Computed values

Ti4W in P21/m was studied in PET-MAD-S 1.6 (machine-learned potential), where its volume equals 16.9 Å³ per atom.
MgPd6Ga8 in R-3 was studied in r²SCAN+SOC (remark: doubtful: it includes the strain energy of another functional's geometry), where its energy of formation equals -0.57 eV per atom.
A neutral O monovacancy (V(O)) in MgSnC2O6 in R-3 (40-atom simulation cell) was studied in DSH, where its theoretical widest gap near the Fermi level equals 5.100 eV and its theoretical gap between filled and empty levels equals 5.100 eV.
S substituting for P in Ti8C3P2N3 in P-3m1 (25% S) was studied in r2SCAN meta-GGA, where its density of states within about 0.4 eV of the Fermi level equals 0.307 states/eV per atom.
TmIn3 in Pm-3m was studied in r2SCAN meta-GGA, where its volume equals 24.5 Å³ per atom. As measured, TmIn3 (Pm-3m) has a volume of 23.53 Å³/atom (diffraction).
The (1 1 0) surface plane of MgSc2Ir in P4/mmm (film thickness 8.8 Å) was studied in DFT (PBEsol), where its density of states within about 0.2 eV of the Fermi level equals 0.780 states/eV per atom.
Within WC, Gd substituting for Ag in Ag in Fm-3m (1 in 27) (remark: doubtful) is found to have a density of states within about 0.4 eV of the Fermi level of 0.382 states/eV per atom and a spin polarisation near the Fermi level of -23.72 %.
Within OFR2, a neutral O vacancy (site 5 of 8) in Sc2GeO5 in C2/c (48-atom cell, from the pure elements) (remark: doubtful: it includes the strain energy of another functional's geometry) is found to have a defect formation energy of 4.23 eV.
The (1 0 0) surface plane of YbNi2Ge2 in I4/mmm (film thickness 4.0 Å) was studied in TASK, where its work function equals 3.92 eV.
Within r2SCAN meta-GGA, Lu replacing Y (Lu(Y)) (next to 3 S and 3 Se) in Y8CSe3S4 in R-3m (1 in every 16 substituted) is found to have a density of states within about 0.4 eV of the Fermi level of 0.333 states/eV per atom.
Within mBJ, M'-YTaO4 in P2/c is found to have a theoretical band gap of 5.25 eV. Measurements on it find an optical gap of 5.1 eV (at an unstated temperature, from absorption and luminescence, on a powder).
Within PET-MAD-S 1.6 (machine-learned potential), TaNb5W2 in I4/mmm is found to have a lowest optical phonon at the zone centre (negative if imaginary) of 90.65 cm⁻¹.
Within HSE03, the (10-10) surface plane of HgZnO2 in R-3m (film thickness 5.5 Å) is found to have a theoretical smallest direct gap of 0.908 eV.
Within DFT (PBEsol), the (100) surface of LaCuNiGe2 in P4/nmm (8.4 Å film) is found to have a work function of 4.01 eV.
The (1 0 0) surface plane of K2MgGeS4 in C2 (film thickness 3.5 Å) was studied in DFT (PBEsol), where its surface energy equals 0.33 J/m².
Within r²SCAN+D3(BJ)-ATM+SOC, SrCu2Si2 in I4/mmm (remark: doubtful: it includes the strain energy of another functional's geometry) is found to have an energy of formation of -0.39 eV per atom.
Sb replacing Te (Sb(Te)) in Cd7S3Se2Te2 in Imm2 (1 in every 4 substituted) was studied in SevenNet-0 (machine-learned potential), where its substitution energy equals 0.94 eV.
Within HSE06 hybrid DFT, the (0 0 1) surface plane of MnAl2Ge in Cmcm (film thickness 11.8 Å) is found to have a theoretical band gap of 0.00 eV.
Within DFT (PBEsol), the (1 1 0) surface plane of Be2SeTe in I-42d (film thickness 11.4 Å) is found to have an electron affinity of 3.74 eV.
The (0 1 0) surface plane of YNiZn3 in P21/m (film thickness 4.0 Å) was studied in HSE12s, where its work function equals 3.42 eV.
Within DFT (PBEsol), Ni2HfGe2 in I4/mmm is found to have a bulk modulus of 169 GPa.
The (0 1 0) surface plane of Mn2HfWO8 in Cmmm (film thickness 7.0 Å) was studied in PBEsol+DMFT (remark: not the ground state), where its largest lasting moment of a d shell in the paramagnet equals 3.913 μB and its largest instantaneous moment of a d shell equals 3.988 μB.
The (1 1 0) surface plane of Fe2Ge in I4/mmm (film thickness 10.8 Å) was studied in HSE06 hybrid DFT (remark: doubtful: it includes the strain energy of another functional's geometry), where its surface energy equals 0.87 J/m².
Ti4BTe2 in I4/m was studied in r²SCAN+SOC, where its density of states within about 0.4 eV of the Fermi level equals 0.807 states/eV per atom.